Simulation summary

Within rev-vdW-DF2, MgTaPd6 (space group P4/mmm) is found to have a density of states within about 0.2 eV of the Fermi level of 0.488 states/eV per atom.
Within DFT-LDA, tetragonal Sr2Pt3CuSn4 (space group P-4m2) is found to have a density of states within about 0.2 eV of the Fermi level of 0.450 states/eV per atom.
Within r2SCAN meta-GGA, TaNb2Cr2N5 (space group Imm2) is found to have a density of states within about 0.2 eV of the Fermi level of 0.414 states/eV per atom, a spin polarisation near the Fermi level of 3.23 % and a largest spin moment on one atom of 2.614 μB.
Ag7Pb3 (space group C2/m) was studied in HSE06 hybrid DFT, where its density of states within about 0.2 eV of the Fermi level equals 0.283 states/eV per atom.
Within r2SCAN+SOC, cubic LiYbRhSb (space group F-43m) (remark: 4f moments left out) is found to have a density of states within about 0.2 eV of the Fermi level of 0.595 states/eV per atom and a largest spin moment on one atom of 0.010 μB.
D022 VAl3 ([100], [001] shear strain component = +3.6%) was studied in WC, where its density of states within about 0.2 eV of the Fermi level equals 0.250 states/eV per atom and its mean Fermi velocity equals 1.990 10⁵ m/s.
Within DFT (PBEsol), monoclinic Mg2LuWO6 (space group C2/m) is found to have a density of states within about 0.2 eV of the Fermi level of 0.500 states/eV per atom.
Ni2CuSn (space group Fm-3m) was studied in HSEsol, where its density of states within about 0.2 eV of the Fermi level equals 0.358 states/eV per atom and its mean Fermi velocity equals 9.391 10⁵ m/s.
monoclinic HfMoSnS6 (space group Cm) was studied in rev-vdW-DF2, where its density of states within about 0.2 eV of the Fermi level equals 0.349 states/eV per atom.
FeSi-type PtAl (+1% strain applied along the [110] axis) was studied in vdW-DF3-opt1, where its density of states within about 0.2 eV of the Fermi level equals 0.214 states/eV per atom.
monoclinic Co3NiAl2 (space group Cm) ((100) biaxial strain, ε = +1.6%) was studied in optB88-vdW, where its density of states within about 0.2 eV of the Fermi level equals 1.156 states/eV per atom, its spin polarisation near the Fermi level equals -45.03 % and its largest spin moment on one atom equals 1.135 μB.
orthorhombic Ti3Pt2Cu2Al (space group Pmm2) was studied in BLYP, where its density of states within about 0.2 eV of the Fermi level equals 0.824 states/eV per atom.
cubic Ag (space group Fm-3m) ((111) biaxial strain, ε∥ = +1.5%, ε⊥ = 0) was studied in LAK, where its density of states within about 0.2 eV of the Fermi level equals 0.278 states/eV per atom, its mean Fermi velocity equals 14.43 10⁵ m/s, its energy relative to the unstrained cell equals 6.785 meV/atom and its mean in-plane stress, positive in tension equals 2.280 GPa.
Within MS0, tetragonal Sr2Cu2CoO2S2 (space group I4/mmm) (remark: doubtful: the cells may be in different spin or electronic states, so their differences needn't come from the stated change) is found to have a density of states within about 0.2 eV of the Fermi level of 0.222 states/eV per atom, a spin polarisation near the Fermi level of -57.66 % and a largest spin moment on one atom of 1.748 μB. In the lab, Sr2Cu2CoO2S2 (I4/mmm) shows an ordered moment of 3.8 μB (for Co, 5 K, powder neutron diffraction).
rhombohedral Bi3Se4 (space group R-3m) (+1% strain applied along the [0001] axis) was studied in rev-vdW-DF2, where its density of states within about 0.2 eV of the Fermi level equals 0.423 states/eV per atom, its energy relative to the unstrained cell equals 0.194 meV/atom and its uniaxial stress, positive in tension equals 0.200 GPa.
Within r2SCAN meta-GGA, TiGe3 (space group Cmcm) is found to have a density of states within about 0.2 eV of the Fermi level of 0.341 states/eV per atom, a shear modulus (Hill average) of 66.40 GPa, a Young's modulus (Hill average) of 164.3 GPa, a Poisson's ratio (Hill average) of 0.237, a longitudinal speed of sound in a polycrystal of 5.410 km/s and a transverse speed of sound in a polycrystal of 3.176 km/s.